formula & space group & case & method & remark & result & lab value \\
\hline
MgRh2Sn3 & R3m & - & r²SCAN & - & magnetization M 0.0 μB per atom & - \\
Ga$_2$In$_2$PAs$_3$ strained by +0.25% and capped with InAs, cation layer first & - & - & our DFT code (r2SCAN) & positive if it keeps its carrier in the second material & VBM offset -0.212 eV; conduction band offset (CBO) -0.248 eV & - \\
BaSc$_4$Au$_3$Pb (0 0 1) & P4/nmm & - & r²SCAN & - & work function 1.7 eV & - \\
chalcopyrite CuGaSe$_2$ & I-42d & - & r2SCAN+rVV10 & - & computed bandgap energy 0.6 eV & band gap 1.67 eV (chalcopyrite, direct) \\
Ba2Ir3Ag & R-3m & - & r²SCAN & - & enthalpy of formation -0.1 eV/atom & - \\
BaZn$_2$F$_6$ & C2/m & - & r²SCAN & - & ⟨γ⟩_Wulff 0.39 J m-2; percentage area of the main crystallographic form in the equilibrium habit 47 %; particle flatness (Wulff model) 1.08; elongation of the equilibrium crystal shape 1.66; 5 nm particle formation energy -3.040 eV/atom & - \\
AgZnBr$_3$ & C222 & - & r2SCAN+rVV10 & - & enthalpy of formation -0.7 eV/atom & - \\
Li$_4$Re$_4$O$_7$SF$_{16}$ & Pm & - & r2SCAN+rVV10 & - & magnetization M 0.0 μB per atom & - \\
CrGa4 & Im-3m & (211) surface, no spin & r2SCAN+rVV10 & - & γ$_{surf}$ 1.9 J m-2 & - \\
1L-InSe + 3 O + 1 Se, config. 352945 & - & - & our DFT code (PBEsol) & - & E − E$_{initial}$ -0.46 eV & - \\
ZnTe doped to 10^16.9 cm⁻³ with silver and grown at 520 °C with the anion chemical potential a fraction 1 of the way from the anion-poor to the anion-rich limit & - & - & our DFT code (r2SCAN) & an upper limit & log10 of the number of compensating elementary charges per cm³ 12 & - \\
GaP, doped with 10^19.6 cm⁻³ Zn, grown at 1000 °C with anion share 0.55 and 10^−2 bar of hydrogen, annealed at 500 °C & - & - & VASP (PBEsol with hybrid band edges) & - & log10 hole carrier concentration (cm-3) 19.41; log10 of the number of compensating elementary charges per cm³ 18.79; solute supersaturation Δμ -0.107 eV & - \\
ZnSc$_2$Al$_2$O$_7$ (10-11) & R3m & - & r²SCAN & - & γ$_{surf}$ 1.4 J m-2 & - \\
BaCu$_2$Te$_2$ & Pnma & - & r2SCAN+rVV10 & - & magnetization M 0.0 μB per atom & - \\
Ca$_3$Mg$_4$Si$_4$ & Immm & - & GGA-PBEsol & - & magnetization M 0.0 μB per atom & - \\
La3Fe2Si2Se & I4/mmm & - & r²SCAN & - & mean atomic volume 24 Å3/atom & - \\
RbSbF6 & R-3 & - & r2SCAN+rVV10 & - & enthalpy of formation -2.8 eV/atom & - \\
CsThOs$_4$P$_4$ & P4/mmm & - & GGA-PBE & - & enthalpy of formation -0.5 eV/atom & - \\
LuAlO3 & Pnma & - & r²SCAN & - & E$_b$ (hydrogenic donor) 41.21 meV; effective donor Bohr radius a$_D$ 11.0 Å; static dielectric constant for point-charge screening 15.6 & - \\
Ti5Sb3 & I4/mcm & - & r²SCAN & - & mean atomic volume 19 Å3/atom & Ti5Sb3 (Pnma): volume 19.00 Å³/atom (diffraction) \\
LiBaYTe$_3$ & Cmcm & - & r2SCAN+rVV10 & - & computed bandgap energy 1.2 eV & - \\
PbHfSi$_2$O$_8$ & Pmma & - & G₀W₀@r2SCAN & - & computed E$_g$ (G0W0) 3.59 eV & - \\
LuFe$_2$Si$_2$ & I4/mmm & - & r²SCAN & - & magnetization M 1.0 μB per atom & - \\
LaPt$_3$B & P4mm & - & r²SCAN & - & mean atomic volume 17 Å3/atom & - \\